DFT results

orthorhombic scandium(III) sulfide (Sc2S3) (Fddd), -0.8% [001] uniaxial strain by LC-ωPBE -> calculated lowest direct bandgap 6.669 eV; vs experiment: unstrained Sc2S3 (Fddd): band gap = 2.8 eV
monoclinic Ag3Au8 (C2/m), -1.5% (001) biaxial strain by vdW-DF-cx -> electronic density of states near the Fermi level (within about 0.4 eV) 0.262 states/eV per atom, strain energy 3.785 meV atom⁻¹, mean biaxial stress (tension positive) -2.441 GPa
rhombohedral Cl6GaSb (R-3) by r2SCAN -> E_f -1.0 eV per atom
tetragonal Ba4ClSbTe2 (I4/mmm) by r2SCAN -> B_0 28 GPa
NiAs-type titanium monotelluride, external pressure of 1.5 GPa by r2SCAN -> electronic density of states near the Fermi level (within about 0.2 eV) 0.708 states/eV per atom, Fermi velocity averaged over the Fermi surface 2.129 10⁵ m/s
TiCo5Al4 (P4/mmm) by r2SCAN (remark: doubtful) -> net spin moment 0.1 μB/atom
Sn2SeTe, sheet by LDA -> conduction band minimum below the vacuum level 3.7 eV
trigonal AlGaHf6N (P3m1), constrained to the Hf6InGaN lattice by r2SCAN -> B_0 119 GPa
monoclinic Co2Ni3Pd2 (C2/m) by LDA+SOC -> net spin moment 0.9 μB/atom
rhombohedral AuCu2GaLu4 (R-3m), constrained to the Sc4AuCu2Ga lattice by r2SCAN -> mean nearest-neighbor separation 2.824 Å, mean distance between the Lu site and its first-shell neighbors 2.985 Å
cubic K3NaNb4O12 (Im-3m), -2.4% (111) biaxial strain by HSE06 -> calculated E_gap 2.9 eV
orthorhombic AlAs3Ga4Sb2 (Imm2), +0.75% (100) biaxial strain by r2SCAN -> volume 25 Å3/atom
trigonal C4SiTaTi2 (P3m1), -4.5% (10-10) biaxial strain by r2SCAN -> volume 12 Å3/atom
rhombohedral NbSSe (R3m) by SCAN+rVV10 -> electronic density of states near the Fermi level (within about 0.2 eV) 0.922 states/eV per atom
Mo4CuGeC2 (P-6m2) by MACE-MPA-0 (machine-learned potential) -> C44 80.13 GPa, Poisson's ratio ν_H in the Hill approximation 0.313, longitudinal sound speed in the polycrystalline material 5.380 km s⁻¹, v_t (polycrystal) 2.806 km s⁻¹, θ_D from elastic constants 398.1 K
cubic Be3HgSe4 (P-43m) by HSE06 -> cell parameter a 5.416 Å, crystallographic density D_x 5.682 g cm⁻³, mean nearest-neighbor separation 2.317 Å
rutile tin dioxide (P4_2/mnm) by WC -> volume 12 Å3/atom; vs experiment: volume = 11.91 Å³/atom (diffraction)
orthorhombic Co2Mo3Pt2Ta (Fmm2) by PET-OMat-S (machine-learned potential) -> E_f -0.2 eV per atom
wurtzite InP (P63mc), +2.25% shear strain between [0001] and [1-100] by RS-DDH -> calculated E_gap 1.2 eV; vs experiment: InP (P63mc): band gap = 1.42 eV (nanostructure, 300 K, photoluminescence)
tetragonal F6InK3 (I4/m) by PBEsol -> volume 18 Å3/atom; vs experiment: F6InK3 (Fd-3): volume = 17.36 Å³/atom (diffraction)
Ti3FeO6 (Cmc21) by PET-OMat-S (machine-learned potential) (remark: without LO-TO splitting) -> highest phonon wavenumber at q = 0 (without LO–TO splitting) 597 cm^-1
cubic CoCu4Ta (F-43m) by PBEsol -> volume 12 Å3/atom
trigonal Pb3S2Se4Sn3 (P-3m1) by r2SCAN -> volume 27 Å3/atom
In3BAs2Sb2 (Pmm2) by PET-MAD-S 1.6 (machine-learned potential) -> shear modulus (VRH average) 25.07 GPa, polycrystalline Young's modulus (Hill) 65.56 GPa, Poisson's ratio ν_H in the Hill approximation 0.307, hardness (Vickers, empirical estimate) 3.786 GPa, longitudinal sound speed in the polycrystalline material 3.963 km s⁻¹, v_t (polycrystal) 2.090 km s⁻¹